crystal; space group; case; method; remark; result; experiment
antiperovskite Sr3PbO; Pm-3m; biaxially strained by -2% in the (110) plane; PBEsol; without LO-TO splitting; ω_max(Γ) 274 cm^-1; -
CaGa2Si2; P-3m1; -; HSE06; -; formation energy from the elements -0.23 eV per atom; -
Sc6TeO12; R-3; -; r2SCAN; -; formation energy from the elements -3.34 eV per atom; -
ordered AlP0.25As0.75; P-4m2; -; GFN1-xTB (tight binding); -; "Hill shear modulus 30.09 GPa; VRH-averaged elastic modulus E 78.77 GPa; elastic modulus C11 116.7 GPa; elastic modulus C12 33.25 GPa; elastic modulus C13 55.86 GPa; elastic modulus C33 94.55 GPa"; -
Cd2Hg4STe5; P3m1; +0.5% strain applied along the [1-100] axis; r2SCAN+SOC; -; "elastic strain energy 0.098 meV atom⁻¹; σ (uniaxial, tension positive) 0.188 GPa"; -
KRb2InF4; Pm; -; TASK; -; mh* (harmonic average over directions) 1.205 m_e; -
SrPt2Hg3; P6/mmm; on the lattice of SrPt2Zn3; PBEsol; without LO-TO splitting; ω_max(Γ) 275 cm^-1; -
NiSi2; Fm-3m; +2.25% shear strain between [110] and [001]; optB88-vdW; -; lowest zone-center optical phonon frequency (negative if imaginary) 275.7 cm^-1; -
HfPt4Se9Te; P3m1; +1.6% biaxial strain in the (0001) plane; HSE06+D3(BJ); -; "DOS near EF (about ±0.4 eV) 0.160 states/eV per atom; elastic strain energy 6.191 meV atom⁻¹; mean in-plane stress (negative in compression) 3.095 GPa"; -
TiTa2CN2; P3m1; -; PBEsol; -; "DOS near EF (about ±0.2 eV) 0.546 states/eV per atom; electron spin polarization in an energy window around EF 6.52 %; largest atomic spin magnetic moment 0.312 Bohr magnetons"; -
HfZr2Co3Zn3In3; Imm2; biaxially strained by +1% in the (001) plane; PBEsol; -; volume 15.8 Å³ per atom; -
ordered Cd0.8Zn0.2Te; I-4m2; -; PBEsol; -; "elastic modulus C13 36.54 GPa; elastic modulus C33 55.74 GPa; elastic modulus C44 21.16 GPa; Poisson's ratio (Voigt–Reuss–Hill average) 0.339; polycrystalline longitudinal sound velocity 3.302 km s⁻¹; polycrystalline shear wave velocity 1.631 km s⁻¹"; -
Co2Pt8ZnCd; I4/mmm; -; AM05; doubtful: it includes the strain energy of another functional's geometry; formation energy from the elements -0.15 eV per atom; -
L10 AuCu; P4/mmm; -2.4% uniaxial strain along [001], other dimensions held; EAM (force field); -; lowest zone-center optical phonon frequency (negative if imaginary) 149.7 cm^-1; -
MgY2SiN4; I-42m; -; LDA; -; volume 13.9 Å³ per atom; -
Ti2PdB2; Cmmm; -; HSE06; -; volume 11.2 Å³ per atom; -
TiFeO3; Amm2; -; HSE06; without LO-TO splitting; ω_max(Γ) 679 cm^-1; TiFeO3 (ilmenite, R-3): highest zone-centre phonon 681.7 cm⁻¹ (300 K, Raman spectroscopy)
MgHg7SSe7; P3m1; -; PET-MAD-S 1.6+D3(BJ) (machine-learned potential); -; formation energy from the elements -0.40 eV per atom; -
Ca4Ag3AuP4; Imm2; -; HSE06; -; calculated bandgap energy 0.41 eV; -
MoTe2 (molybdenum ditelluride); P-6m2; -; r2SCAN+rVV10; -; energy relative to the 2H phase 11.59 meV atom⁻¹; -
V3S2; I4/mmm; -; rVV10; without LO-TO splitting; ω_max(Γ) 391 cm^-1; -
YTi3; Cmcm; on the lattice of ScTi3; r2SCAN; -; calculated bandgap energy 0.00 eV; -
Ba2Ca2GaSn; P-1; -; PBEsol; -; formation energy from the elements -0.40 eV per atom; -
Sr2CaMg6N6; P-31m; -; r2SCAN; -; "mh* (harmonic average over directions) 0.560 m_e; highest phonon frequency at q = 0 for the cell used in the calculation 527.8 cm^-1; mixing energy relative to SrMg2N2 and CaMg2N2 in the P-3m1 structure 8.564 meV atom⁻¹"; -
CaPtSiGe2; I4mm; -; PBEsol; -; "ρλ perpendicular to the c-axis 15.26 10⁻¹⁶ Ω m²; bulk resistivity × MFP, c direction 18.16 10⁻¹⁶ Ω m²; Poisson's ratio (Voigt–Reuss–Hill average) 0.350; polycrystalline longitudinal sound velocity 4.448 km s⁻¹; polycrystalline shear wave velocity 2.136 km s⁻¹; Debye temperature from elastic constants 269.1 K"; -
LaClBrI; R3m; -; r2SCAN+D3(BJ); without LO-TO splitting; ω_max(Γ) 274 cm^-1; -
Pb6SSe5; C2/m; -; HISS; -; calculated bandgap energy 0.90 eV; -
NiAs-type vanadium monosulfide; P63/mmc; -; SevenNet-0 (machine-learned potential); -; lowest zone-center optical phonon frequency (negative if imaginary) 170.0 cm^-1; -
In6BiSb2Te2Se; C2/m; -; GAM; -; DOS near EF (about ±0.4 eV) 0.486 states/eV per atom; -
InGa3BAs5; R3m; -; r2SCAN; -; calculated bandgap energy 0.00 eV; -
3R-niobium disulfide; -; -; r2SCAN+D3(BJ); -; "density 4.472 g cm⁻³; mean NN distance 2.472 Å; average nearest-neighbor distance around S (CN = 4) 2.631 Å"; density 4.4 g/cm³ (rhombohedral, 298 K)
Ag8CuNi; Cmmm; biaxially strained by -1.5% in the (001) plane; r2SCAN; -; calculated bandgap energy 0.00 eV; -